Simulation summary

formula	symmetry	theory	ΔEf [eV per atom]	experiment
calcium aluminum oxide Ca₁₂Al₁₄O₃₃	I-4	hybrid DFT (HSE06)	-3.14	Ca12Al14O33 (I-43d): formation enthalpy = -4617 kcal/mol (298 K)
CsS₂Sb	P2₁/c	DFT-PBE	-0.75	-
magnesium boride MgB₄	Pnma	BEEF-vdW, with its ensemble's spread	-0.13	formation enthalpy = -71.93 kJ/mol (calorimetry)
alpha-KHF2	I4/mcm	revPBE	-2.18	formation enthalpy = -927.7 kJ/mol (298.15 K)
ordoñezite (O₆Sb₂Zn)	-	PBE+D3	-1.44	-
alpha-AuTi	-	OFR2	-0.47	-
C14 Mn₂Sc	-	vdW-DF-cx	-0.19	-
Hf-Sn compound Hf₅Sn₃	P6₃/mcm	r²SCAN, corrected for spin-orbit coupling	-0.43	-